Computed values

formula  space group  experimental value  method  cell volume per atom [A^3/atom]
Au2P3TeI2  Pm, no. 6  -  PBE  28.6
ordered Na0.5Li0.5Ta0.5Nb0.5O3  R3, no. 146  -  PBEsol  11.3
B2 FeCo  Pm-3m, no. 221  volume 11.66 Å³/atom (diffraction)  PBEsol  11.1
Cd3S2Se  P3m1, no. 156  -  Stillinger-Weber (force field)  25.8
ordered Zr0.5Ti0.5GeSi  F222, no. 22  -  PBEsol  15.8
GaAl2P3  I-4m2, no. 119  -  PBE  21.1
PbMg2Br6  Cm, no. 8  -  PBEsol+D3(BJ)  26.7
Sn2Sb2Se5  Cm  -  PBEsol  27.4
YPd2Sb2  P4/nmm, no. 129  -  PBE  22.5
ordered GaP0.5Sb0.5  P3m1, no. 156  -  MACE-MPA-0 (machine-learned potential)  25.5
PbCdSSe  R3m, no. 160  -  PET-OMAD-S (machine-learned potential)  23.8
Zr2PtNi  Amm2, no. 38  -  PBEsol  17.6
Cd3Te2Se  Cm, no. 8  -  Stillinger-Weber (force field)  31.8
Ta2O5  Pmmn  Ta2O5 (Pmmm): volume 12.73 Å³/atom (diffraction)  SevenNet-0 (machine-learned potential)  14.2
Mg2GaAl3O8  R-3m  -  PBEsol  9.8
Si3C2Sn  P1  -  PBEsol  15.0
Ge  Cmcm, no. 63  Ge (Fd-3m): volume 22.63 Å³/atom (diffraction)  Tersoff (force field)  22.6
CaMg3Te8  R-3, no. 148  -  PBEsol  29.9
Ti2InN3  P-3m1, no. 164  -  SevenNet-0 (machine-learned potential)  10.7
ordered PbS0.2Se0.4Te0.4  R3m, no. 160  -  PET-MAD-S 1.6 (machine-learned potential)  31.2
ordered Ga0.5Al0.125In0.375Sb  R3m, no. 160  -  SevenNet-l3i5 (machine-learned potential)  32.4
L12 Pd3Au  -  -  PET-MAD-S 1.6 (machine-learned potential)  15.6
TaSnSe4  P2/m, no. 10  -  r2SCAN+rVV10  25.1
AuCu3-type LaPb3  -  volume 29.52 Å³/atom (diffraction)  PET-OMAD-S (machine-learned potential)  29.5
ordered InAl0.5Ga0.5O3  Pm, no. 6  -  r²SCAN  11.2
RuIrSi2  P4/mmm, no. 123  -  PBEsol  12.8
eta-AuSn4  Ccce, no. 68  AuSn4 (Aea2): volume 24.84 Å³/atom (diffraction)  PBE  26.4
BiSbTe3  C2/m  -  PBE+D3(BJ)  32.4
ordered Al0.5Ga0.5P  P3m1, no. 156  -  PET-OMat-S (machine-learned potential)  20.9
Ni3Fe  I4/mmm, no. 139  Ni3Fe (Pm-3m): volume 11.14 Å³/atom (diffraction)  EAM (force field)  10.5
CsKNO8I  I-4m2, no. 119  -  MACE-MPA-0 (machine-learned potential)  20.8
NbSe2  P63/mmc  volume 21.44 Å³/atom (diffraction)  r2SCAN+rVV10  21.9